Simulation summary

ClF2IPb2 [P4/nmm] was studied in HSE06, where its computed minimum vertical gap between the valence and conduction bands equals 3.01 eV.
geikielite (MgO3Ti) [R-3] was studied in HSE06, where its computed minimum vertical gap between the valence and conduction bands equals 5.39 eV and its ρ equals 3.92 g/cm3. In experiments on it, the band gap is 3.7 eV (298 K) and the density is 3.85 g/cm³ (hexagonal, 298 K).
strontium tin selenide (SrSn3Se4) [R3m] was studied in HSEsol, where its computed minimum vertical gap between the valence and conduction bands equals 0.43 eV, its computed E_g^SOC equals 0.31 eV, its ρ equals 5.59 g/cm3 and its decomposition energy (negative if stable) equals 28 meV per atom.
Ag2ZnSnTe4 [I-4] was studied in HSE06, where its computed minimum vertical gap between the valence and conduction bands equals 0.85 eV and its computed E_g^SOC equals 0.62 eV.
Ca2InN4Sb [Pmn21] was studied in r²SCAN, where its computed minimum vertical gap between the valence and conduction bands equals 1.28 eV.
calcium zinc sulfide (Ca3ZnS4) [P-43m] was studied in HSE06, where its computed minimum vertical gap between the valence and conduction bands equals 3.63 eV.
Within HSE06, magnesium molybdenum nitride (Mg3MoN4) [Pmn21] is found to have a computed minimum vertical gap between the valence and conduction bands of 4.33 eV.
Au2O10Se3 [Cmc21] was studied in HSE06+D3, where its computed minimum vertical gap between the valence and conduction bands equals 2.89 eV, its ρ equals 5.98 g/cm3 and its decomposition energy (negative if stable) equals 24 meV per atom.
Within HSE06, hafnium titanium oxide (Hf2TiO6) [P42/mnm] is found to have a computed minimum vertical gap between the valence and conduction bands of 4.36 eV.
monoclinic Cu2GeS3 was studied in r2SCAN+rVV10, where its computed minimum vertical gap between the valence and conduction bands equals 0.46 eV. In experiments on it, the band gap is 1.59 eV (exciton photoluminescence).
sodium manganese chloride (NaMnCl3) [R-3] was studied in r2SCAN+U, where its computed minimum vertical gap between the valence and conduction bands equals 4.56 eV.
yttrium bismuth tin oxide (YBiSn2O7) [Imma] was studied in HSE06, where its computed minimum vertical gap between the valence and conduction bands equals 4.19 eV and its computed E_g^SOC equals 3.68 eV.